Computed values

We ran DFT-LDA on cubic BSb and found that its volume is 17.4 Å³/atom.
We ran GGA-PBEsol on AuI₃Rb in C2/m and found that its volume is 39.1 Å³/atom. In experiments on it, the volume is 40.85 Å³/atom (295 K, diffraction).
When B₄O₇Pb in Pmn2₁ is calculated with revPBE+D3, the energy of formation is -2.19 eV/atom. Measurements on it find a formation enthalpy of -2858 kJ/mol (298 K).
When B₁₁Ba₄FO₂₀ in Cmc2₁ is calculated with r²SCAN0, the calculated band gap is 7.78 eV.
We ran GGA-PBE on B₁₁Li₆O₂₂Rb₅ in C2 and found that its calculated band gap is 4.33 eV.
When A15 Cr₃Si is calculated with PBE+D3, the net moment is 0.00 μB/atom.
When CsTmZnTe3 in Cmcm (on the r2SCAN+rVV10 structure) is calculated with DD-r²SCANH (remark: 4f levels left out), the calculated least direct gap is 2.58 eV.
We ran G₀W₀@HSE06 on AsNb₂Rb₃Se₁₁ in Cc (r2SCAN+rVV10 optimized structure) and found that its calculated band gap is 2.58 eV.